Simulation summary

* Au3Cd5 (C2/c), Sn substituting for Cd (6-fold site), 1 in 20: DFT (r2SCAN) (remark: doubtful) electronic density of states near the Fermi level (within about 0.4 eV) 0.242 states/eV per atom
* tetragonal WPt₆Cu (P4/mmm), Pt-site Ga (next to 4 Cu and 8 Pt), on 1 of 24 sublattice sites: DFT (r2SCAN) ΔE_sub -1.1 eV
* orthorhombic La₂Ir₂Cu(100) (Immm), film 8.6 angstroms in thickness: hybrid DFT (HSE06) calculated E_gap 0.0 eV
* cubic TiRuRhAl(110) (F4̄3m), film 10.6 angstroms in thickness: WC electronic density of states near the Fermi level (within about 0.2 eV) 0.520 states/eV per atom
* MgSc4Ir2Cu (R-3m), neutral Cu-on-Mg antisite, 32-atom cell: r2SCAN+SOC electronic density of states near the Fermi level (within about 0.4 eV) 0.587 states/eV per atom
* RuNi2Cu2 (R-3m), (11-20) surface, 6.4 Å film: DFT-PBEsol net magnetic moment μ 0.1 μB/atom
* orthorhombic ordered Cd₀.₅Zn₀.₅O (Cmc2₁): MACE-MPA-0 (machine-learned potential) volume 14 Å³/atom
* tetragonal CrAu₆In (P4/mmm), Cr-site Co, on 1 of 4 sublattice sites: optB88-vdW (remark: not the ground state; doubtful: it includes the strain energy of another functional's geometry) ΔE_sub 0.7 eV
* Ba3Mg2 (P4/mmm), (101) surface, 4.2 Å film: DFT (r2SCAN) calculated E_gap 0.0 eV
* hexagonal Ti₄SiC₂As(112̄0) (P6̄m2), film 6.2 angstroms in thickness: DFT (LDA) electronic density of states near the Fermi level (within about 0.2 eV) 0.585 states/eV per atom
* cubic Laves phase NpIr₂: DFT-PBEsol lattice parameter along the a axis 7.453 Å [measured: a = 7.483 Å (diffraction)]
* monoclinic Ba₇In₃O₂ (P2/m), Ba-site La (site 3 of 4), on 1 of 14 sublattice sites: DFT-PBEsol electronic density of states near the Fermi level (within about 0.4 eV) 0.562 states/eV per atom
* rhombohedral Pt₃Cu₄ (R3), neutral B at an interstitial site, supercell of 28 atoms: r2SCAN+SOC electronic density of states near the Fermi level (within about 0.4 eV) 0.494 states/eV per atom
* trigonal Hf₂TaS₂Se₄ (P3m1), neutral Ta vacancy, 36-atom supercell, referenced to the pure elements: rev-vdW-DF2 (remark: doubtful: it includes the strain energy of another functional's geometry) formation energy 3.0 eV
* triclinic ordered BaSb₀.₅As₁.₅P (P1): hybrid DFT (HSE06) calculated E_gap 0.8 eV
* CaRu2S6 (P-31m): SevenNet-0 (machine-learned potential) volume 19 Å³/atom
* Ba2AgGa3 (Fmmm), Rb substituting for Ba (next to 2 Ag and 10 Ga), 1 in 8: DFT-PBEsol electronic density of states near the Fermi level (within about 0.4 eV) 0.732 states/eV per atom
* rhombohedral BaNi₃ (R3̄m): PBEsol+SOC calculated E_gap 0.0 eV
* monoclinic TaSn₂Se₆ (C2/m), 2D sheet, 1 monolayer: HSE06+D3(BJ) calculated E_gap 0.0 eV
* Li3NbO4 (I4/mmm), (100) surface, 8.2 Å film: HISS+SOC ionization energy 7.8 eV
* KRb2Ag3O6 (P2/m): SevenNet-l3i5 (machine-learned potential) formation energy from the elements -0.6 eV atom⁻¹
* tetragonal Ta₂VO₆ (P4₂/mnm), Ta-site Pb, on 1 of 8 sublattice sites: hybrid DFT (HSE06) (remark: not the ground state; doubtful: it includes the strain energy of another functional's geometry) ΔE_sub 6.3 eV
* orthorhombic La₂IrAu₃Ga₄ (C222): BEEF-vdW electronic density of states near the Fermi level (within about 0.4 eV) 0.586 states/eV per atom
* monoclinic RuAsSe(100) (P2₁), film 11.2 angstroms in thickness: DFT-PBEsol surface energy per unit area 1.0 J/m^2
* tetragonal Zr₅Ru₄Cu (P4/mmm): MACE-MPA-0 (machine-learned potential) lowest zone-center optical phonon frequency (negative if imaginary) 42.49 cm⁻¹
* tetragonal V₅Al₄(110) (I4/mmm), film 6.1 angstroms in thickness: DFT-PBEsol work function φ 4.6 eV
* V2Ir3Zn (P4/mmm), Al substituting for Zn, 1 in 4: DFT (LDA) electronic density of states near the Fermi level (within about 0.4 eV) 0.838 states/eV per atom
* trigonal CsLiTeCl₆ (P312), neutral Cs self-interstitial, 27-atom supercell, referenced to the pure elements: hybrid DFT (HSE06) (remark: doubtful: it includes the strain energy of another functional's geometry) formation energy -1.0 eV
* tetragonal Na₃GaI₄ (I4/mmm): MACE-MPA-0 (machine-learned potential) Voigt–Reuss–Hill shear modulus 7.65 GPa, Young's modulus (Voigt–Reuss–Hill average) 19.87 GPa, elastic tensor component C11 32.29 GPa, elastic tensor component C12 9.47 GPa, elastic tensor component C13 8.10 GPa, elastic tensor component C33 32.08 GPa
* IrBiTe (P213), (001) surface, 9.8 Å film: hybrid DFT (HSE06) ionization energy 4.8 eV
* hexagonal Nb₄NiInC₂ (P6̄m2), neutral Nb self-interstitial, supercell of 32 atoms: DFT (r2SCAN) maximum host-atom displacement Δr_max 0.460 Å
* RbNaPb2As2 (P3m1): AM05 directional harmonic mean hole mass ⟨1/mh*⟩⁻¹ 0.355 m_0